## GaAu₂Ba (R3̄m)
DFT (PBEsol) results
ρ0λ within the basal plane: 10.41 10⁻¹⁶ Ω m²
Voigt-Reuss-Hill Poisson ratio ν_VRH: 0.347
polycrystalline P-wave velocity: 2.929 km s⁻¹
polycrystalline transverse sound velocity: 1.417 km s⁻¹
Debye temperature (elastic): 162.4 K

## SnAuCu (I4/mmm)
DFT (PBEsol) results
frequency of the lowest Γ-point optical mode (negative values denote imaginary frequencies): 39.18 cm⁻¹

## AuPd₂Zr (I4/mmm)
hybrid DFT (HSE06) results
mean atomic volume: 16.6 Å³ per atom

## ordered CdS₀.₂₅Se₀.₂₅Te₀.₅ (R3m)
DFT (r2SCAN) results
mh* (harmonic average over directions): 0.236 m₀

## CaLiRbTe₂ (I4̄m2)
hybrid DFT (HSE06) results
computed VBM–CBM gap: 3.12 eV

## zinc-blende HgSe (F-43m), -1% uniaxial strain along [111]
N12 results
remark: without LO-TO splitting
highest phonon wavenumber at q = 0 (without LO–TO splitting): 119 cm⁻¹
measured: unstrained HgSe (F-43m): highest zone-centre phonon = 133 cm⁻¹ (90 K, Raman scattering)

## ordered Ga₀.₂₅Al₀.₇₅P₀.₇₅As₀.₂₅ (Pm)
PBE0 results
computed VBM–CBM gap: 2.73 eV

## Mo₃TiS₅Te₃ (P3m1)
r2SCAN+D3(BJ) results
density of states within about 0.4 eV of the Fermi energy: 0.251 states/eV per atom